Computed values

According to GW (G0W0 from PBEsol), a neutral selenium vacancy (next to 2 Mg, 3 Pb and 1 Sn) in triclinic SnPb2MgSe4 (P-1) (32-atom cell) has a calculated widest gap near the Fermi level of 0.677 eV and a calculated gap between filled and empty levels of 0.677 eV.

According to HSE06, Pd substituting for Zn in ZnV2O6 (C2) (1 in 4) (remark: doubtful: this method may have relaxed the cell to another structure than the given one) has a calculated widest gap near the Fermi level of 2.585 eV and a calculated gap between filled and empty levels of 2.585 eV. Measurements on undoped ZnV2O6 (C2/m) find a band gap of 2.09 eV (powder, diffuse reflectance).

According to B3LYP, Hg substituting for Zn in Cs3ZnH5 (I4/mcm) (1 in 4) has a calculated widest gap near the Fermi level of 4.345 eV and a calculated gap between filled and empty levels of 4.345 eV.

At the HSE12s level, orthorhombic MgB2C2 (Pnnm) shows a calculated widest gap near the Fermi level of 2.313 eV and a calculated gap between filled and empty levels of 2.313 eV.

According to BLYP, Sr2GaTaO6 (Fm-3m) has a calculated widest gap near the Fermi level of 4.069 eV and a calculated gap between filled and empty levels of 4.069 eV.

According to HSE06, nitrogen incorporated on the oxygen sublattice (site 2 of 2) in monoclinic CuAsO4 (C2/c) (3.12% N) has a calculated widest gap near the Fermi level of 2.413 eV, a calculated gap between filled and empty levels of 2.413 eV, a net spin moment of the cell of 1 μB and a largest spin moment on one atom of 0.825 μB.

According to r²SCAN, potassium incorporated on the sodium sublattice in triclinic NaBH3 (P-1) (1 in 12) has a calculated widest gap near the Fermi level of 5.138 eV and a calculated gap between filled and empty levels of 5.138 eV.

At the MS0 level, a neutral aluminum vacancy (site 2 of 3) in triclinic Al3GaN4 (P-1) (32-atom cell) shows a calculated widest gap near the Fermi level of 2.470 eV and a calculated gap between filled and empty levels of 0.000 eV. As measured, Al0.75Ga0.25N (alloy, wurtzite, P63mc) has a band gap of 5.25 eV (film, 300 K, deep-UV photoluminescence).

At the HSE12s level, Pd substituting for Sn (6-fold site) in Sn3O4 (P21/c) (1 in 12) shows a calculated widest gap near the Fermi level of 1.475 eV and a calculated gap between filled and empty levels of 1.475 eV. As measured, Sn3O4 (P21/c) has a band gap of 2.61 eV (nanostructure, diffuse reflectance).

At the GW (G0W0 from r²SCAN) level, selenium incorporated on the germanium sublattice in ilmenite-type zinc metagermanate (R-3) (1 in 8) shows a calculated widest gap near the Fermi level of 3.358 eV and a calculated gap between filled and empty levels of 3.358 eV.

At the HISS level, neutral molybdenum on the tungsten site in a sheet of MoWSeTe3 (36-atom cell) shows a calculated widest gap near the Fermi level of 1.575 eV and a calculated gap between filled and empty levels of 1.575 eV.

At the HSE06 level, Sr2ZnSb2 (Ibam) shows a calculated widest gap near the Fermi level of 0.469 eV and a calculated gap between filled and empty levels of 0.469 eV.

At the DD-RSH-CAM level, a neutral platinum vacancy in cubic PtRb2H6 (Fm-3m) (36-atom cell) shows a calculated widest gap near the Fermi level of 4.742 eV and a calculated gap between filled and empty levels of 4.742 eV.

At the r²SCANh level, a neutral oxygen interstitial in monoclinic Sc4Y2O9 (Cm) (30-atom cell) shows a calculated widest gap near the Fermi level of 4.780 eV and a calculated gap between filled and empty levels of 4.780 eV.

At the HISS+SOC level, Ba substituting for Sr in Sr2CaWO6 (P21/c) (1 in 8) shows a calculated widest gap near the Fermi level of 5.434 eV and a calculated gap between filled and empty levels of 5.434 eV. As measured, undoped Sr2CaWO6 (double perovskite, P21/c) has a band gap of 3.51 eV (powder, optical gap quoted from earlier work).

At the HSE06 level, trigonal Zn3HgCd2S6 (P3m1) shows a calculated widest gap near the Fermi level of 1.886 eV and a calculated gap between filled and empty levels of 1.886 eV.

According to TPSS, Bi3InS6 (Cm) has a calculated widest gap near the Fermi level of 0.960 eV and a calculated gap between filled and empty levels of 0.960 eV.

At the r²SCANh level, HgZn2Te3 (Cm) shows a calculated widest gap near the Fermi level of 1.420 eV and a calculated gap between filled and empty levels of 1.420 eV.

According to r²SCAN, In substituting for Hg (site 1 of 2) in MgHg3Se4 (I-42m) (1 in 12) has a calculated widest gap near the Fermi level of 0.284 eV and a calculated gap between filled and empty levels of 0.000 eV.

At the HSE06 level, monoclinic Al2GaInS6 (C2/c) shows a calculated widest gap near the Fermi level of 2.432 eV and a calculated gap between filled and empty levels of 2.432 eV.

According to PBE0, Ge substituting for Mn in YMn3Al4O12 (Im-3) (1 in 6) (remark: not the ground state; doubtful) has a calculated widest gap near the Fermi level of 2.567 eV.

At the HSE06 level, a neutral calcium interstitial in rhombohedral TiIn2CaO6 (R3) (40-atom cell) (remark: doubtful: the moment doesn't fit the electron count, so bands are partly filled on this k-mesh) shows a calculated widest gap near the Fermi level of 2.861 eV, a calculated gap between filled and empty levels of 0.000 eV, a net spin moment of the cell of 1.75 μB and a largest spin moment on one atom of 0.845 μB.

At the HSE06+D3(BJ) level, neutral tungsten on the molybdenum site in monoclinic MoWSSe3 (P21/m) (24-atom cell) shows a calculated widest gap near the Fermi level of 1.386 eV and a calculated gap between filled and empty levels of 1.386 eV.

At the HSE06 level, Zn substituting for In (site 4 of 6) in In3PAs2 (Pm) (1 in 12) shows a calculated widest gap near the Fermi level of 0.705 eV and a calculated gap between filled and empty levels of 0.000 eV. Experimentally, undoped In3PAs2 (alloy, F-43m) has a band gap of 0.7 eV (0 K, transmission edge and photoluminescence).